[WC] PbSnSTe (R3m), (11-20) surface, 6.5 Å film: ionization potential = 4.41 eV
[HSE06] PdPtCl4, free-standing 2D crystal: ionization potential = 7.34 eV
[revPBE+D3] Cd2Hg2ZnS5 (No. 44), (100) surface, t_film = 6.1 Å: ionization potential = 5.54 eV
[HSE06@PBE] CdI2-type MgI2, free-standing 2D crystal, number of layers: 3: ionization potential = 6.98 eV
[LDA] HgSe, (110)-cut slab, about 9 Å thick, with tellurium in place of the outermost selenium: ionization potential = 4.91 eV
[r2SCAN+D4] InS (No. 194), free-standing 2D crystal, number of layers: 4: ionization potential = 6.16 eV
[r2SCAN+D3(BJ)] δ-GaSe (No. 186), free-standing 2D crystal, number of layers: 2: ionization potential = 5.71 eV [experiment: GaSe (P-6m2): ionisation energy = 5.4 eV (ultraviolet photoemission in ultrahigh vacuum)]
[HSE06@PBE] zinc-blende CdS (F-43m), (110) surface, 4.2 Å film: ionization potential = 6.67 eV [experiment: CdS (phase not stated): ionisation energy = 6.7 eV (single crystal, (110) face, 1x1 surface)]
[HSE06] MoSeS, free-standing 2D crystal: ionization potential = 5.96 eV
[PBEsol] GeSb2Te4, free-standing 2D crystal (remark: doubtful): ionization potential = 5.04 eV
[LDA] WMoS4 (No. 8), free-standing 2D crystal, number of layers: 2 (remark: doubtful): ionization potential = 5.36 eV
[LDA] GaAl2P3 (No. 119), (100) surface, t_film = 7.8 Å: ionization potential = 5.81 eV